Simulation summary

1. BiZr5 in Cmmm, orthorhombic: r2SCAN+D3(BJ) mean density of states in a window of roughly ±0.2 eV centred on EF 1.042 states/eV per atom
2. Cu3SbS4 in Amm2, Imm2 order: HSE06 (remark: doubtful: a label or description may not fit the structure that was computed) calculated bandgap energy 0.0 eV [experiment: Cu3SbS4 (famatinite, I-42m): band gap = 0.74 eV (298 K)]
3. CrHf8 in I4/mmm, tetragonal: PBEsol mean density of states in a window of roughly ±0.2 eV centred on EF 1.494 states/eV per atom
4. In2Ni4Au3 in C2/m, monoclinic, -2% isotropic strain within the (001) plane: PBEsol mean density of states in a window of roughly ±0.2 eV centred on EF 0.452 states/eV per atom, ΔE vs. the undeformed cell 9.614 meV atom⁻¹, ⟨σ∥⟩ (tension positive) -5.434 GPa
5. InAuAg2 in P4/mmm, tetragonal: PET-OMat-S (machine-learned potential) (remark: without LO-TO splitting) highest Γ-point phonon frequency 135 1/cm
6. TiCaN2 in I4_1/amd, tetragonal: HSE06 average volume per atom 12 Å³ per atom [experiment: TiCaN2 (Pmmn): volume = 13.41 Å³/atom (293 K, diffraction)]
7. MoTaSi2C4 in P3m1, trigonal, at 2 GPa: r2SCAN mean density of states in a window of roughly ±0.2 eV centred on EF 0.391 states/eV per atom
8. Sc3TeS2 in P-3m1, trigonal, at 1 GPa: rev-vdW-DF2 mean density of states in a window of roughly ±0.4 eV centred on EF 0.602 states/eV per atom
9. YP5 (yttrium pentaphosphide) in P2_1/m, monoclinic, uniaxially strained by +2% along [100]: MACE-MPA-0+D3(BJ) (machine-learned potential) ΔE vs. the undeformed cell 1.008 meV atom⁻¹, stress along the uniaxial loading direction (positive for tension) 0.864 GPa
10. PbS2 (lead(IV) sulfide) in P2_1/c, monoclinic: r2SCANh+SOC calculated smallest direct gap 1.630 eV
11. ZrHfSi4C6 in Cm, monoclinic, +1% isotropic strain within the (001) plane: HSE06 average electron effective mass 0.34 mₑ
12. CdZrO3 (cadmium zirconate) in R-3, rhombohedral, at 6 GPa: r2SCAN average volume per atom 13 Å³ per atom